Computed values

HSE06 run on K3Rh3SeTe5 [Cm] finished: computed band gap = 1.11 eV
optB88-vdW run on MgRhZn [P-62m] finished: density of states within about 0.2 eV of the Fermi level = 0.353 states/eV per atom
HISS run on CuVZn6 [P4/mmm] finished: computed band gap = 0.00 eV
MACE-MPA-0 (machine-learned potential) run on Ag2InNi [I4/mmm] finished: lowest optical phonon at the zone centre (negative if imaginary) = 81.81 cm⁻¹
r2SCAN+rVV10 run on Hf2MoS6 [R-3] (remark: without LO-TO splitting) finished: top optical phonon = 344 cm-1
r²SCAN run on AuInPt2 [P4/mmm] finished: density of states within about 0.2 eV of the Fermi level = 0.175 states/eV per atom, mean Fermi velocity = 5.494 10⁵ m/s, shear modulus (Hill average) = 62.63 GPa, Young's modulus (Hill average) = 169.4 GPa, elastic constant C11 = 254.7 GPa, elastic constant C12 = 146.9 GPa
r²SCAN run on Cu2HgGeSe2Te2 [Fmm2] (remark: without LO-TO splitting) finished: top optical phonon = 242 cm-1
HSE06 run on Al3Mo3Nb2TaTi3 [Cmm2] finished: energy of formation = -0.34 eV/atom
PBEsol run on CuMg2 [P6_3/mmc] finished: volume = 17.2 Å³/atom; vs experimental value: CuMg2 (Fddd): volume = 18.22 Å³/atom (diffraction)
HSE06+D3(BJ) run on Hf2GeS4Se2 [Cm] finished: bulk modulus = 39 GPa
PBEsol run on Ca4OS3 [Pmn21] finished: volume = 24.5 Å³/atom
r²SCAN run on GeSi3C3Sn [Cm] (remark: doubtful: the gap is so narrow that the bands may be inverted) finished: mean electron mass = 0.23 m_e
HSE06 run on Cd3InZn [Cm] finished: lowest optical phonon at the zone centre (negative if imaginary) = 38.93 cm⁻¹
LDA run on InGa3P4 [P3m1] finished: lowest optical phonon at the zone centre (negative if imaginary) = 50.90 cm⁻¹
TPSSh run on K2PbTe4Zr [P2/m] finished: computed smallest direct gap = 0.889 eV
PBEsol run on ordered CdS0.25Se0.75 [P3m1] finished: volume = 27.2 Å³/atom
SevenNet-l3i5 (machine-learned potential) run on BBrCd2ClO3Rb [R3] finished: transverse speed of sound in a polycrystal = 1.609 km/s, elastic Debye temperature = 176.7 K
r²SCAN run on GaLaOS2 [Pbcm] finished: computed band gap = 2.33 eV; vs experimental value: band gap = 3.0 eV (diffuse reflectance)
r2SCAN+D3(BJ)-ATM run on BaBiO6Ta [P312] finished: volume = 16.5 Å³/atom
r²SCAN run on alpha-tin monosulfide, +1.2% equibiaxial strain in (010) (remark: without LO-TO splitting) finished: top optical phonon = 295 cm-1
HISS run on hexagonal gadolinium oxide, -1.2% equibiaxial strain in (10-10) finished: lowest optical phonon at the zone centre (negative if imaginary) = 109.6 cm⁻¹
HSE06+D3(BJ) run on S2Se4Sn3 [P3m1], uniaxial strain ∥ [0001]: -1% (remark: without LO-TO splitting) finished: top optical phonon = 338 cm-1
DD-PBE0+SOC run on AgO6Y3 [P2/m], with the lattice vectors of La3AgO6 finished: computed band gap = 2.28 eV
WC run on NaO2Rh [R3m] finished: computed band gap = 1.14 eV; vs experimental value: NaO2Rh (R-3m): band gap = 1.8 eV (298 K, UV-vis diffuse reflectance)
HSEsol run on α-cobalt [P6_3/mmc] finished: computed band gap = 0.00 eV; vs experimental value: band gap = 0 eV (a metal, no gap)
r²SCAN run on PdSb2Zn [P-3m1] finished: volume = 21.6 Å³/atom
LDA run on B4ScY [P6/mmm] finished: energy of formation = -0.77 eV/atom
PBEsol+DMFT run on CuGe2MnSc [I-4m2] finished: largest lasting moment of a d shell in the paramagnet = 2.656 μB, largest instantaneous moment of a d shell = 3.014 μB
LDA run on Bi2OSe2 [Cmc2_1] finished: energy of formation = -0.73 eV/atom
PBE0@PBE run on β-NaS [P63/mmc], +3% biaxial strain in the (0001) plane, other dimensions held finished: computed smallest direct gap = 3.148 eV
r²SCAN run on Li6OTe2 [P-3m1] finished: density = 3.517 g/cm³, mean distance to the nearest neighbour = 2.138 Å, lattice constant a = 6.033 Å, lattice constant c = 4.687 Å, mean distance from the Li site to its first shell of neighbours = 1.919 Å
vdW-DF-cx run on AgAs2Ba2Li [P-6m2] finished: mean electron mass = 0.06 m_e